Computed values

Compound	Symmetry	experiment	Method	Remark	Result
ZrFe₃Ge₂	Pnma	-	DFT (r2SCAN)	the magnetic order is undecided	highest magnetic moment on any atom 2.78 μ_B; magnetisation μ0M 0.00 T; unsigned degree of spin polarisation at EF 0.00 %; E(lowest non-FM order) − E(FM) -3 meV per magnetic atom
Ca₄CoO₆	R3̄c	-	r2SCAN+rVV10	the magnetic order is undecided	highest magnetic moment on any atom 0.86 μ_B; magnetisation μ0M 0.00 T; E(lowest non-FM order) − E(FM) -1 meV per magnetic atom
CrIn₁₅Sb₈P₈	C2	-	r2SCAN+rVV10	the magnetic order is undecided	highest magnetic moment on any atom 3.06 μ_B; magnetisation μ0M 0.04 T; E(lowest non-FM order) − E(FM) 2 meV per magnetic atom
Zr2Cu2In	P42/mnm	-	DFT (r2SCAN)	the magnetic order is undecided	highest magnetic moment on any atom 0.22 μ_B; magnetisation μ0M 0.10 T; unsigned degree of spin polarisation at EF 10 %; E(lowest non-FM order) − E(FM) 3 meV per magnetic atom
Bi₂OsO₆	C2/c	-	DFT (r2SCAN)	-	highest magnetic moment on any atom 0.45 μ_B; magnetisation μ0M 0.00 T; unsigned degree of spin polarisation at EF 0.00 %; E(lowest non-FM order) − E(FM) -5 meV per magnetic atom
copper selenite	P1̄	CuSeO3 (Pnma): saturation moment per atom 0.16 μB (powder, SQUID magnetometry in 1 T); CuSeO3 (monoclinic, P21/c): ordered moment 0.46 μB (for Cu, 1.5 K, neutron diffraction)	DFT (r2SCAN)	-	highest magnetic moment on any atom 0.67 μ_B; magnetisation μ0M 0.00 T; E(lowest non-FM order) − E(FM) -17 meV per magnetic atom
CsFeSiO4	Pna21	-	r2SCAN+U	-	highest magnetic moment on any atom 3.80 μ_B; magnetisation μ0M 0.00 T; E(lowest non-FM order) − E(FM) -14 meV per magnetic atom
Ir7WN16	P1	-	DFT (r2SCAN)	-	highest magnetic moment on any atom 0.58 μ_B; magnetisation μ0M 0.10 T
NiW23N48	P1	-	r2SCANh	-	highest magnetic moment on any atom 1.69 μ_B; magnetisation μ0M 0.03 T
LuFe₇(PO₄)₈	P1	-	r2SCAN+U	the magnetic order is undecided	highest magnetic moment on any atom 3.86 μ_B; magnetisation μ0M 0.08 T; E(lowest non-FM order) − E(FM) -14.1 meV per magnetic atom
Ti₃RuO₈	Immm	-	DFT (r2SCAN)	-	highest magnetic moment on any atom 1.08 μ_B; magnetisation μ0M 0.00 T; unsigned degree of spin polarisation at EF 0.00 %; E(lowest non-FM order) − E(FM) -34 meV per magnetic atom
Sr₃MnTi₂O₉	P3̄m1	-	DFT (r2SCAN)	-	highest magnetic moment on any atom 2.44 μ_B; magnetisation μ0M 0.00 T; E(lowest non-FM order) − E(FM) -16 meV per magnetic atom
Cu₁₆RuMo₇O₃₂	P1	-	DFT (r2SCAN)	-	highest magnetic moment on any atom 0.66 μ_B; magnetisation μ0M 0.00 T; E(lowest non-FM order) − E(FM) -1 meV per magnetic atom
NbV₃Te₈	P6̄m2	-	r2SCAN+rVV10	the magnetic order is undecided	highest magnetic moment on any atom 1.29 μ_B; magnetisation μ0M 0.15 T; unsigned degree of spin polarisation at EF 30 %; E(lowest non-FM order) − E(FM) -2 meV per magnetic atom
Cs2K2Au	P4/mmm	-	r2SCAN+rVV10	the magnetic order is undecided	highest magnetic moment on any atom 0.02 μ_B; magnetisation μ0M 0.01 T; unsigned degree of spin polarisation at EF 19 %
MnRhAl₂	P4/mmm	-	DFT (r2SCAN)	-	highest magnetic moment on any atom 2.89 μ_B; magnetisation μ0M 0.56 T; unsigned degree of spin polarisation at EF 14 %; E(lowest non-FM order) − E(FM) 25 meV per magnetic atom
MgRh₂Sb	Fm3̄m	-	r2SCAN+rVV10	-	highest magnetic moment on any atom 0.39 μ_B; magnetisation μ0M 0.15 T; unsigned degree of spin polarisation at EF 0.00 %; E(lowest non-FM order) − E(FM) 11 meV per magnetic atom
Cu₃VO₆	Cmc2₁	-	DFT (r2SCAN)	-	highest magnetic moment on any atom 0.64 μ_B; magnetisation μ0M 0.00 T; E(lowest non-FM order) − E(FM) -2 meV per magnetic atom
Cu8Ga7VO16	C2/m	-	r2SCANh	the magnetic order is undecided	highest magnetic moment on any atom 1.56 μ_B; magnetisation μ0M 0.07 T; E(lowest non-FM order) − E(FM) 0.0 meV per magnetic atom
CdI2-type vanadium diiodide	P3̄m1	-	r2SCAN+rVV10	-	highest magnetic moment on any atom 2.63 μ_B; magnetisation μ0M 0.00 T; E(lowest non-FM order) − E(FM) -7 meV per magnetic atom
Hg₇Cd₁₆RhSe₁₆S₈	P1	-	r2SCAN+rVV10	-	highest magnetic moment on any atom 1.62 μ_B; magnetisation μ0M 0.00 T; E(lowest non-FM order) − E(FM) -7 meV per magnetic atom
KSr₇Mg₁₆O₂₄	Cm	-	PBE0	the magnetic order is undecided	highest magnetic moment on any atom 0.72 μ_B; magnetisation μ0M 0.02 T
Mg3Fe4V6O24	P-1	-	DFT (r2SCAN)	-	highest magnetic moment on any atom 3.83 μ_B; magnetisation μ0M 0.00 T; E(lowest non-FM order) − E(FM) -22 meV per magnetic atom
Nb2Ni3Si	P63/mmc	-	DFT (r2SCAN)	-	highest magnetic moment on any atom 0.56 μ_B; magnetisation μ0M 0.46 T; unsigned degree of spin polarisation at EF 16 %; E(lowest non-FM order) − E(FM) 19 meV per magnetic atom